Simulation summary

Crystal; Space group; Functional; Remark; Result; lab value
Ga4 Se7 Sn1; Pc, no. 7; vdW-DF-cx; -; calculated direct band gap 1.67 eV; band gap 2.55 eV (monoclinic, single crystal)
TiCoSn; F-43m; PBE; -; local spin moment on Co 0.34 μ_B; -
β-UO3; P21; optB86b-vdW; -; volume per atom 15.2 Å3/atom; UO3 (Pm-3m): volume 18.06 Å³/atom (diffraction)
1T-platinum disulfide; -; PET-OMATPES (a learned potential that was trained on r²SCAN), at its own relaxed structure and not DFT's; -; formation energy per atom -0.44 eV/atom; formation enthalpy -108.8 kJ/mol
SrAuSi3; I4mm; RPBE; -; formation energy per atom -0.33 eV/atom; -
K1 Sb1; P2₁/c, no. 14; HSE06+D3; -; formation energy per atom -0.51 eV/atom; formation enthalpy -82.42 kJ/mol (298.15 K, National Bureau of Standards selected value)
NaCl-type lithium iodide; -; PBEsol; -; "second-order elastic constant C33 42.3 GPa; second-order elastic constant C44 15.0 GPa; second-order elastic constant C66 15.0 GPa"; C44 14.2 GPa (at room temperature)
lutetium oxide (Lu₂O₃); Ia-3, no. 206; AM05; -; "rigidity modulus μ of the isotropic aggregate 71.5 GPa; effective isotropic Young modulus Y 186 GPa; effective isotropic Poisson ratio 0.299; second-order elastic constant C11 236 GPa; second-order elastic constant C12 114 GPa; second-order elastic constant C13 114 GPa"; shear modulus 69.31 GPa (Mn2O3 type, polycrystal, 293 K, 96% dense, resonance), Young's modulus 204 GPa (powder, sonic resonance), Poisson's ratio 0.287 (293 K)
cubic magnesium germanide; -; AM05; -; volume per atom 21.5 Å3/atom; -
orthorhombic antimony selenide; Pnma, no. 62; r²SCAN+D4; -; highest zone-centre mode frequency (LO/TO splitting included) 232 cm^-1; -
spinel FeV₂O₄; -; LAK; -; "rigidity modulus μ of the isotropic aggregate 75.0 GPa; effective isotropic Young modulus Y 199 GPa; effective isotropic Poisson ratio 0.329; second-order elastic constant C11 287 GPa; second-order elastic constant C12 148 GPa; second-order elastic constant C13 148 GPa"; -
Pb3 Y5; P6₃/mcm, no. 193; PET-OMATPES (a learned potential that was trained on r²SCAN), at its own relaxed structure and not DFT's; -; volume per atom 29.3 Å3/atom; -
B1 rubidium bromide; -; AM05; -; "rigidity modulus μ of the isotropic aggregate 6.28 GPa; effective isotropic Young modulus Y 15.9 GPa; effective isotropic Poisson ratio 0.265; second-order elastic constant C11 25.7 GPa; second-order elastic constant C12 4.1 GPa; second-order elastic constant C13 4.1 GPa"; shear modulus 6.46 GPa (rock salt, single crystal, 295 K, Hill average of single-crystal constants, ultrasonic pulse), Young's modulus 17 GPa (polycrystal, 298 K), Poisson's ratio 0.267 (298.15 K), C11 31.85 GPa (rock salt, single crystal), C12 5 GPa (295 K)
K₂Mn(SO₄)₂·2H₂O; P-1, no. 2; revPBE; it relaxed far from the starting structure; calculated direct band gap 3.03 eV; -
alpha-phosphorus sesquisulfide; -; vdW-DF-cx; -; "lattice parameter along the a axis 10.289 angstrom; unit-cell parameter b 9.432 angstrom; unit-cell edge length c 13.540 angstrom"; a = 10.456, b = 9.548, c = 13.625 Å (diffraction, on the paper's own axes)
YAlO3; Pnma; PBEsol; of the electrons alone, at long wavelengths; "refractive index n 2.04; birefringence magnitude 0.0367"; refractive index 1.95, size of the birefringence 0.017 (single crystal, at 589 nm)
half-Heusler LiCdP; F-43m, no. 216; SCAN; -; lattice parameter along the a axis 6.075 angstrom; a = 6.1 Å (MgAgAs type)
rock-salt SrTe; Fm-3m; r²SCAN+D4; -; lattice parameter along the a axis 6.680 angstrom; a = 6.65 Å (rock salt)
CuV2S4; Fd-3m; r²SCAN0; -; volume per atom 17.9 Å3/atom; -
hexagonal FeGe; P6/mmm; PBEsol; -; "lattice parameter along the a axis 4.899 angstrom; unit-cell edge length c 3.988 angstrom"; a = 5.003 Å (hexagonal, X-ray diffraction)
CsCl-type TmAu; Pm-3m, no. 221; HSE06+D3; -; formation energy per atom -0.95 eV/atom; -
inverse spinel magnesium indium sulfide; Imma, no. 74; PBE+D3; -; "lattice parameter along the a axis 7.639 angstrom; unit-cell parameter b 7.554 angstrom; unit-cell edge length c 10.697 angstrom"; -
monoclinic chromium(III) chloride; -; revPBE; it relaxed far from the starting structure; calculated direct band gap 1.69 eV; optical gap 3.1 eV (monoclinic layered, optical transmission)
Br1 Cu1 Se3; Pmna, no. 53; PBE+D3; -; formation energy per atom -0.10 eV/atom; -